DFT results

Crystal; Symmetry; System; Theory; Remark; Mean atomic volume [Å^3/atom]; observed
TiTa2V5C4; P3m1, #156; -1.5% (0001) biaxial strain; PBEsol; -; 11; -
Sn2Mo2SSe7; P3m1; -; LDA; -; 22; -
Mo3WSi8; Immm; +0.5% biaxial strain in the (010) plane; CHGNet 0.3.0 (machine-learned potential); -; 14; -
L12 TaCo3; Pm-3m; at 4.5 GPa; PBEsol; -; 11; TaCo3 (Pm-3m) at ambient pressure: volume = 12.36 Å³/atom (diffraction)
V2MoRu; Fm-3m, #225; at p = 3 GPa; SCAN; -; 14; -
SrHfO3; Cmcm; -0.5% uniaxial strain along [100]; MACE-MPA-0 (machine-learned potential); -; 14; -
Fe7Ru; P-6m2, #187; at p = 16 GPa; PBEsol; -; 10; -
Sr2H2ClBr; P4mm, #99; at p = 8 GPa; PET-OMAD-S (machine-learned potential); -; 17; -
Ba2HfZrO6; P4/mmm, #123; -; PBEsol; -; 15; -
K2NaNi2F7; I4/mmm, #139; -; PBE+U; -; 14; -
NaS; Fm-3m; at 6 GPa; LDA; -; 18; NaS (R-3m) at ambient pressure: volume = 26.23 Å³/atom (diffraction)
MgZnAsF; P3m1, #156; at p = 6 GPa; PBEsol; -; 18; -
AlBNP; Pmm2; -; PET-OMat-S (machine-learned potential); doubtful: it relaxed to a cell whose proportions differ from the given one's by over 8%; 11; -
SnWS2Se2; P3m1, #156; -; r2SCAN+rVV10; -; 22; -
Lu2Si2O7; C2/m; +2.4% uniaxial strain along [100]; PET-OMat-S (machine-learned potential); -; 13; unstrained Lu2Si2O7 (C2/m): volume = 12.51 Å³/atom (293 K, diffraction)
CdMnSe2; Cm; -; PBEsol; -; 26; -
wurtzite gallium mononitride; P63mc, #186; -; PBEsol; -; 12; volume = 11.52 Å³/atom (diffraction)
FeWO3F2; Cmcm, #63; -; PBE+U; -; 14; -
NiAg3; I4/mmm; -; PBE; -; 16; -
BiGeSbTe4; I-4m2, #119; -; PBEsol; -; 32; -
LuPb2AsO6; P4/mmm, #123; at p = 20 GPa; r2SCAN; -; 12; -
Ru2Ir5Co5; P3m1, #156; -1.5% (0001) biaxial strain; PBEsol; -; 12; -
L10 iron palladium; -; -; MEAM (force field); -; 14; -
FePt2Ni; P4/mmm, #123; at p = 3 GPa; EAM (force field); -; 13; -
DyGdAl; Pnma, #62; -; PBE+U; -; 27; -
SnGe2O6; C222, #21; -; r2SCAN; -; 18; -
Ga2AlP2As; P3m1; -3.6% biaxial strain in the (0001) plane; PBE; -; 21; -
distrontium nitride; R-3m, #166; -; r2SCAN; -; 30; -
defect chalcopyrite zinc indium selenide; -; -; r2SCAN; -; 27; volume = 26.60 Å³/atom (diffraction)
Ir2NiRuAl4; Cmmm, #65; -; SevenNet-0 (machine-learned potential); -; 13; -
FeCoPdNi; Pmmm, #47; -; SevenNet-0 (machine-learned potential); -; 12; -
BaSrO2; R-3m, #166; -2.4% (11-20) biaxial strain; PBEsol; -; 18; -